{"compound": "ordered Ba0.5Ca0.5F2 (11-20) surface", "space_group": "No. 166", "system": "10.3 Å film", "method": "PBEsol", "electron affinity (EA) [eV]": 0.80}
{"compound": "Li3PS2Se2 (100) surface", "space_group": "No. 113", "system": "9.2 Å film", "method": "PBE", "electron affinity (EA) [eV]": 3.89}
{"compound": "BaAg2TiS4 (010) surface", "space_group": "No. 23", "system": "10.5 Å film", "method": "HSE06", "electron affinity (EA) [eV]": 4.26}
{"compound": "Ge2SiC (11-20) surface", "space_group": "No. 156", "system": "7.0 Å film", "method": "r2SCAN", "electron affinity (EA) [eV]": 4.34}
{"compound": "PbZrBr6", "space_group": "No. 149", "system": "two-dimensional (2D) nanosheet, 2 layers", "method": "LDA", "electron affinity (EA) [eV]": 4.52}
{"compound": "AlPO4 (aluminium orthophosphate)", "space_group": "No. 4", "system": "(001)-oriented surface, 9.0 Å film", "method": "PBE+D3(BJ)", "electron affinity (EA) [eV]": 4.09}
{"compound": "epsilon-InSe", "space_group": "P-6m2", "system": "sheet, 3 layers", "method": "RPBE+D3", "electron affinity (EA) [eV]": 4.49, "experimental value": "InSe (layered, R3m): electron affinity 4.45 eV (few layers)"}
{"compound": "ordered Si1.5Ge0.5C (100) surface", "space_group": "No. 44", "system": "9.6 Å film", "method": "r2SCAN", "electron affinity (EA) [eV]": 4.78}